DFT results

Within AMSET without the carriers' screening of phonons (r2SCAN's bands fitted to HSE06's, with spin-orbit coupling), Cu2 In2 S5 Zn1 in Cm, #8 is found to have an AMSET-calculated hole mobility μh at 600 K of 14 cm²/(V s), an AMSET-calculated p-type power factor maximized over carrier concentration at 600 K of 6.7 μW/(cm K²), a Seebeck coefficient calculated with AMSET at 600 K and a hole concentration of 10¹⁹ cm⁻³ of 392 uV/K, a figure of merit zT at 600 K and optimal hole doping, using an assumed value of κl of 0.34, a μh (AMSET, 600 K, second-best axis) of 8 cm²/(V s) and an intrinsic hole–polar-phonon scattering rate at 600 K of 135.4 per ps.
Within DFT-r2SCAN, MnCoGe2 in P21 is found to have a calculated bandgap energy of 0.0 eV.
Na3 O1 Sr1 in P4/nmm, #129 was studied in DFT-r2SCAN, where its ρ equals 2.00 g cm⁻³, its E_compound − E_competing phases equals 40 meV atom⁻¹, its cohesive energy equals 2.72 eV/atom and its electronic DOS g(EF) equals 0.29 per eV per atom.
RuSi2Se2 in P21/c was studied in DD-r2SCANH with spin-orbit coupling, where its calculated bandgap energy equals 1.1 eV.
Within DFT-r2SCAN, B4 Fe1 Y1 in Pbam, #55 is found to have an elastic shear modulus of 189 GPa and an E-modulus of 429 GPa.
Rb4ThSe8 in I-4 was studied in DFT-HSE06, where its calculated bandgap energy equals 2.4 eV.
O6 Rh2 W1 in P42/mnm, #136 was studied in r2SCAN+U, where its ρ equals 8.30 g cm⁻³ and its E_compound − E_competing phases equals -3 meV atom⁻¹.
Ge1 O4 Sn3 in P4mm, #99 was studied in DFT-r2SCAN, where its mean atomic volume equals 17 Å³/atom.
Cs1 Nb1 O13 Ti3 Zr2 in P-1, #2 was studied in r2SCANh, where its calculated bandgap energy equals 4.5 eV.
K2 Te2 Zn1 in Ibam, #72 (gap: HSE06, wavelength: 233, period: 94, width: 28, height: 141) was studied in r2SCAN+rVV10 with the gap of HSE06, with independent particles, where its film n at 233 nm equals 2.80 and its optical constant k of the film at 233 nm equals 1.82.
As measured, Ga1 S1 (P63/mmc) has a volume of 21.57 Å³/atom (diffraction). Within HSE06+D3, Ga1 S1 in C2/m, #12 is found to have a mean atomic volume of 21 Å³/atom.
kesterite Ag2ZnSnS4 (temperature: 300) was studied in r2SCAN+rVV10, where its lattice thermal conductivity κL in the c direction at 300 K from the phonon BTE with the r2SCAN functional equals 0.65 W m⁻¹ K⁻¹.
Measurements on Hg1 In2 Te4 (defect chalcopyrite, I-4) find a band gap of 0.86 eV (298 K, structure assignment uncertain). Within DFT-HSE06, Hg1 In2 Te4 in R3, #146 is found to have a calculated bandgap energy of 1.5 eV.
Within an independent-particle absorption spectrum (r2SCAN+rVV10, shifted to HSE06's gap), Ga2 Te4 Zn3 in Pmm2, #25 is found to have a calculated blueshift of the optical absorption onset from the electronic band gap of 0.48 eV, an optical anisotropy Δn (589 nm) of 0.281 and a refractive index at 589 nm of 3.52.
Within DFT-r2SCAN, C2 Li1 N7 Na4 in I4/mmm, #139 is found to have a static εr of 10.
Within DFT-r2SCAN, B12 S1 Se1 Zr8 in P-6m2, #187 is found to have a ρ of 6.26 g cm⁻³, an E_compound − E_competing phases of 38 meV atom⁻¹, a cohesive energy of 6.84 eV/atom and an electronic DOS g(EF) of 0.11 per eV per atom.
Zn2Mo3O8 in P63mc was studied in r2SCAN+U, where its formation energy from the elements equals -1.9 eV/atom.
Within DFT-r2SCAN, Cu9 Hf4 Na3 O18 Ti2 in C2, #5 is found to have a mean atomic volume of 13 Å³/atom.
Cd1 O3 Zn2 in Imm2, #44 (permittivity: HSE06) was studied in an optimally tuned hybrid (PBE-based, from HSE06's permittivity), where its tuned short-range exact-exchange admixture equals 23.9 % and its spatial spread of the Wannier orbital on which the hybrid functional is tuned equals 1.65 Å².
Within DFT-r2SCAN, Ni2 O8 Te3 in C2/c, #15 is found to have a formation energy from the elements of -1.1 eV/atom.
Mo1 O3 in R3, #146 was studied in r2SCAN+rVV10, where its elastic shear modulus equals 22 GPa and its E-modulus equals 61 GPa.
Within DFT-r2SCAN, Sr2CaMoO6 in P21/c is found to have a ρ of 4.90 g cm⁻³, an E_compound − E_competing phases of -23 meV atom⁻¹ and a cohesive energy of 5.76 eV/atom.
Within DFT-r2SCAN, CuBe2AlS4 in I-4 is found to have a ρ of 3.02 g cm⁻³, an E_compound − E_competing phases of 17 meV atom⁻¹ and a cohesive energy of 4.44 eV/atom.
Within DFT-HSE06, Ag1 Na1 O8 Sc2 Zn4 in R-3m, #166 is found to have a calculated bandgap energy of 3.0 eV.
Within HSEsol, C1 N1 S1 Y3 in P3m1, #156 is found to have a calculated Eg^dir of 0.64 eV, a ρ of 5.27 g cm⁻³ and an E_compound − E_competing phases of 58 meV atom⁻¹.
Within DFT-r2SCAN, SrHg4Cd in P-6 is found to have a Fermi velocity (RMS average) of 7.26 10⁵ m/s, a Drude plasma frequency for E ∥ a of 3.58 eV, a plasma frequency along the b axis of 3.58 eV and a plasma energy along the c direction of 5.57 eV.
Within DFT-r2SCAN, Be2 Ge1 Ni4 Si1 in P4/mmm, #123 is found to have a calculated bandgap energy of 0.0 eV.
B2 S3 in Cmc21, #36 was studied in HSE06+D3, where its magnetic moment per atom equals 0.0 μB per atom.
Ge1 Mg4 Pt4 Sb3 in P-43m, #215 was studied in r2SCAN+rVV10, where its reflectance difference between polarizations at 633 nm equals 0 points and its a* minus b* in the CIE L*a*b* colour space equals -12.
As1 Ni2 S1 in P-6m2, #187 was studied in DFT-PBEsol, where its elastic shear modulus equals 35 GPa and its E-modulus equals 97 GPa.
Within r2SCAN, for the best-conducting or the mean polarisation, Al1 Zn1 in P63/mmc, #194 is found to have a lowest plasmon excitation energy (polarization-averaged or polarized along the best-conducting direction) of 14.30 eV.
Hg4 Mg1 S5 in I-4m2, #119 was studied in r2SCAN+rVV10, where its formation energy from the elements equals -0.5 eV/atom.